DFT results

Within DFT (r2SCAN), the Pd-Pt-Au-Zn compound PdPtAuZn (I4/mmm) is found to have a length of lattice vector a of 4.142 Å, a lattice constant c of 14.13 Å, a crystal density of 15.45 g/cm^3 and a ⟨dNN⟩ of 2.663 Å.
Within rev-vdW-DF2, the lead tin sulfide Pb3SnS4 (Pmm2) (+2.4% uniaxial deformation along [010]) is found to have a length of lattice vector a of 4.285 Å, a cell length b of 8.246 Å, a lattice constant c of 5.957 Å, a crystal density of 6.851 g/cm^3, a ⟨dNN⟩ of 2.883 Å and a shortest bond length from Sn to its first coordination sphere of 2.724 Å.
Within DFT (r2SCAN), Cs4CdZnPb2 (C2/m) is found to have a length of lattice vector a of 8.590 Å, a cell length b of 12.17 Å, a lattice constant c of 7.163 Å, a crystal density of 4.984 g/cm^3, a ⟨dNN⟩ of 3.348 Å and a lattice parameter β (conventional cell) of 90.65 degrees.
Within DFT (r2SCAN), Pb4Cu4TeSSe4 (P-1) (-1.2% (100) biaxial strain) is found to have a length of lattice vector a of 6.679 Å, a cell length b of 7.309 Å, a lattice constant c of 8.061 Å, a crystal density of 7.822 g/cm^3, a ⟨dNN⟩ of 2.576 Å and a shortest bond length from Te to its first coordination sphere of 2.680 Å.
When RbPrSe2 (R-3m) at ambient pressure is measured, a = 4.352, c = 23.655 Å (153 K, X-ray diffraction). Within DFT (PBEsol), the rubidium praseodymium selenide RbPrSe2 (R-3m) (1 GPa) is found to have a length of lattice vector a of 4.266 Å, a lattice constant c of 23.35 Å, a crystal density of 5.201 g/cm^3, a ⟨dNN⟩ of 3.037 Å, a shortest bond length from Se to its first coordination sphere of 2.922 Å and a longest Se–neighbour distance in the first coordination sphere of 2.922 Å.
Co5Pb (Cmmm) (spins ferromagnetic) was studied in DFT (PBEsol), where its length of lattice vector a equals 3.681 Å, its cell length b equals 10.93 Å, its lattice constant c equals 3.650 Å, its crystal density equals 11.35 g/cm^3 and its ⟨dNN⟩ equals 2.437 Å.
Within DFT (PBEsol), the Pt-Ni-Au compound PtNi6Au (P4/mmm) is found to have a length of lattice vector a of 3.620 Å, a lattice constant c of 7.233 Å, a crystal density of 13.04 g/cm^3, a ⟨dNN⟩ of 2.538 Å, a shortest bond length from Ni to its first coordination sphere of 2.531 Å and a longest Ni–neighbour distance in the first coordination sphere of 2.586 Å.
In experiments on SiSe2 (phase not stated), the density is 3.665 g/cm³. Within HSE06+D3, silicon diselenide (SiSe2) (P-3m1) is found to have a length of lattice vector a of 3.458 Å, a lattice constant c of 6.253 Å, a crystal density of 4.770 g/cm^3, a ⟨dNN⟩ of 2.444 Å, a shortest bond length from Se to its first coordination sphere of 2.444 Å and a longest Se–neighbour distance in the first coordination sphere of 2.444 Å.
Experiment gives WIr (Pmma) a = 4.452, b = 2.76, c = 4.811 Å (diffraction, on the paper's own axes). B19 WIr (Pmma) (+1.2% uniaxial deformation along [001]) was studied in DFT (r2SCAN), where its length of lattice vector a equals 4.436 Å, its cell length b equals 2.763 Å, its lattice constant c equals 4.884 Å, its crystal density equals 20.86 g/cm^3, its ⟨dNN⟩ equals 2.716 Å and its shortest bond length from Ir to its first coordination sphere equals 2.716 Å.
Within r2SCAN+D3(BJ), the zirconium niobium rhenium sulfide Zr2NbReS8 (Imm2) (+0.75% uniaxial deformation along [001]) is found to have a length of lattice vector a of 3.364 Å, a cell length b of 24.59 Å, a lattice constant c of 5.897 Å, a crystal density of 4.888 g/cm^3, a ⟨dNN⟩ of 2.468 Å and a shortest bond length from Nb to its first coordination sphere of 2.499 Å.
When Cu2ZnGeTe4 (stannite, I-42m) is measured, the density is 6.067 g/cm³ (300 K, X-ray). Within DFT (r2SCAN), Cu2ZnGeTe4 (Fmm2) is found to have a length of lattice vector a of 8.523 Å, a cell length b of 8.525 Å, a lattice constant c of 11.98 Å, a crystal density of 5.916 g/cm^3 and a ⟨dNN⟩ of 2.580 Å.
In3GaAs2Sb2 (Fmm2) (-1.5% biaxial strain in the (001) plane) was studied in DFT (PBEsol), where its length of lattice vector a equals 8.600 Å, its cell length b equals 8.644 Å, its lattice constant c equals 12.58 Å, its crystal density equals 5.734 g/cm^3, its ⟨dNN⟩ equals 2.584 Å and its shortest bond length from In to its first coordination sphere equals 2.641 Å.
Within r2SCAN+D3(BJ), the vanadium selenide V2Se3 (C2/m) is found to have a length of lattice vector a of 13.01 Å, a cell length b of 3.196 Å, a lattice constant c of 11.35 Å, a crystal density of 5.808 g/cm^3, a ⟨dNN⟩ of 2.456 Å and a lattice parameter β (conventional cell) of 124.8 degrees.
CaBiSe2Br (C2/m) (-0.75% biaxial strain in the (001) plane) was studied in DFT (r2SCAN), where its length of lattice vector a equals 13.84 Å, its cell length b equals 4.145 Å, its lattice constant c equals 10.61 Å, its crystal density equals 5.318 g/cm^3, its ⟨dNN⟩ equals 2.809 Å and its shortest bond length from Se to its first coordination sphere equals 2.725 Å.
Cu4AlGa2BS8 (C2) (-1% (001) biaxial strain) was studied in hybrid DFT (HSE06), where its length of lattice vector a equals 7.370 Å, its cell length b equals 10.03 Å, its lattice constant c equals 7.531 Å, its crystal density equals 4.105 g/cm^3, its ⟨dNN⟩ equals 2.162 Å and its shortest bond length from B to its first coordination sphere equals 1.954 Å.
W2SSe2Te (P3m1) (-0.8% biaxial strain in the (0001) plane) was studied in HSE06+D3, where its length of lattice vector a equals 3.259 Å, its lattice constant c equals 13.30 Å, its crystal density equals 9.299 g/cm^3, its ⟨dNN⟩ equals 2.505 Å, its shortest bond length from W to its first coordination sphere equals 2.410 Å and its longest W–neighbour distance in the first coordination sphere equals 2.679 Å.
the rubidium gallium hafnium oxide RbGaHf2O6 (P4/mmm) (2.5 GPa) was studied in DFT (r2SCAN), where its length of lattice vector a equals 5.939 Å, its lattice constant c equals 4.025 Å, its crystal density equals 7.114 g/cm^3, its ⟨dNN⟩ equals 2.056 Å, its shortest bond length from Ga to its first coordination sphere equals 1.907 Å and its longest Ga–neighbour distance in the first coordination sphere equals 1.907 Å.
the zirconium nickel arsenide ZrNiAs (Cmcm) (-0.8% (001) biaxial strain) was studied in r2SCAN+D3(BJ), where its length of lattice vector a equals 3.585 Å, its cell length b equals 13.90 Å, its lattice constant c equals 3.977 Å, its crystal density equals 7.532 g/cm^3, its ⟨dNN⟩ equals 2.376 Å and its shortest bond length from As to its first coordination sphere equals 2.212 Å.
Within r2SCAN+rVV10, CrP2Se6 (R3) is found to have a length of lattice vector a of 6.157 Å, a lattice constant c of 19.95 Å, a crystal density of 4.470 g/cm^3, a ⟨dNN⟩ of 2.233 Å, a shortest bond length from P to its first coordination sphere of 2.185 Å and a longest P–neighbour distance in the first coordination sphere of 2.201 Å.
Ce2GeCl2 (P-3m1) (at 2 GPa) was studied in rev-vdW-DF2, where its length of lattice vector a equals 4.196 Å, its lattice constant c equals 8.600 Å, its crystal density equals 5.367 g/cm^3, its ⟨dNN⟩ equals 2.866 Å, its shortest bond length from Ge to its first coordination sphere equals 2.941 Å and its longest Ge–neighbour distance in the first coordination sphere equals 2.941 Å.
the Ti-Cu-Al compound TiCu2Al (P6_3/mmc) was studied in DFT (r2SCAN), where its length of lattice vector a equals 4.108 Å, its lattice constant c equals 7.596 Å, its crystal density equals 6.041 g/cm^3 and its ⟨dNN⟩ equals 2.485 Å.
the titanium cobalt sulfide Ti6CoS2 (P-62m) was studied in DFT (r2SCAN), where its length of lattice vector a equals 6.729 Å, its lattice constant c equals 3.303 Å, its crystal density equals 5.260 g/cm^3, its ⟨dNN⟩ equals 2.492 Å, its shortest bond length from Co to its first coordination sphere equals 2.372 Å and its longest Co–neighbour distance in the first coordination sphere equals 2.372 Å.
the lanthanum lutetium tantalum oxide LaLu2TaO7 (Cmcm) (+1.5% (001) biaxial strain) was studied in DFT (r2SCAN), where its length of lattice vector a equals 7.593 Å, its cell length b equals 10.63 Å, its lattice constant c equals 7.461 Å, its crystal density equals 8.626 g/cm^3, its ⟨dNN⟩ equals 2.099 Å and its shortest bond length from Ta to its first coordination sphere equals 1.991 Å.
Ag2HgSiSeTe3 (Cm) was studied in DFT (PBEsol), where its length of lattice vector a equals 8.758 Å, its cell length b equals 8.760 Å, its lattice constant c equals 7.427 Å, its crystal density equals 6.473 g/cm^3, its ⟨dNN⟩ equals 2.526 Å and its lattice parameter β (conventional cell) equals 125.3 degrees.
Within DFT (r2SCAN), the Re-Pd compound RePd5 (Cmmm) (-1.2% (001) biaxial strain) is found to have a length of lattice vector a of 3.851 Å, a cell length b of 11.53 Å, a lattice constant c of 3.943 Å, a crystal density of 13.63 g/cm^3, a ⟨dNN⟩ of 2.675 Å and a shortest bond length from Pd to its first coordination sphere of 2.658 Å.
the strontium tungsten oxide Sr2WO4 (I4/mmm) (+1% (100) biaxial strain) was studied in DFT (r2SCAN), where its length of lattice vector a equals 3.918 Å, its lattice constant c equals 13.07 Å, its crystal density equals 7.002 g/cm^3, its ⟨dNN⟩ equals 2.149 Å, its shortest bond length from W to its first coordination sphere equals 1.959 Å and its longest W–neighbour distance in the first coordination sphere equals 2.124 Å.
MgPb4SSe4 (I4/m) (-1% biaxial strain in the (001) plane) was studied in hybrid DFT (HSE06), where its length of lattice vector a equals 9.359 Å, its lattice constant c equals 6.105 Å, its crystal density equals 7.460 g/cm^3, its ⟨dNN⟩ equals 2.795 Å, its shortest bond length from S to its first coordination sphere equals 2.875 Å and its longest S–neighbour distance in the first coordination sphere equals 3.053 Å.
Co4NiCu (P-6) was studied in DFT (PBEsol), where its length of lattice vector a equals 4.260 Å, its lattice constant c equals 4.018 Å, its crystal density equals 9.415 g/cm^3 and its ⟨dNN⟩ equals 2.456 Å.
When Cu2GeS3 (tetragonal) is measured, the density is 4.46 g/cm³ (experimental, not X-ray). Within DFT (PBEsol), copper germanium sulfide (Cu2GeS3) (Imm2) is found to have a length of lattice vector a of 3.757 Å, a cell length b of 11.06 Å, a lattice constant c of 5.231 Å, a crystal density of 4.519 g/cm^3 and a ⟨dNN⟩ of 2.248 Å.
Within hybrid DFT (HSE06), the lead hafnium zirconium oxide PbHf2ZrO7 (P2_1/m) is found to have a length of lattice vector a of 7.019 Å, a cell length b of 3.975 Å, a lattice constant c of 11.54 Å, a crystal density of 7.997 g/cm^3, a ⟨dNN⟩ of 2.034 Å and a lattice parameter β (conventional cell) of 98.10 degrees.
the hafnium titanium nickel silicide Hf2TiNiSi4 (Pmm2) was studied in DFT (r2SCAN), where its length of lattice vector a equals 3.738 Å, its cell length b equals 6.787 Å, its lattice constant c equals 4.859 Å, its crystal density equals 7.757 g/cm^3 and its ⟨dNN⟩ equals 2.468 Å.
the sodium scandium silver chloride NaScAg2Cl6 (R3) (1.5 GPa) was studied in hybrid DFT (HSE06), where its length of lattice vector a equals 6.751 Å, its lattice constant c equals 17.83 Å, its crystal density equals 3.514 g/cm^3, its ⟨dNN⟩ equals 2.533 Å, its shortest bond length from Sc to its first coordination sphere equals 2.482 Å and its longest Sc–neighbour distance in the first coordination sphere equals 2.491 Å.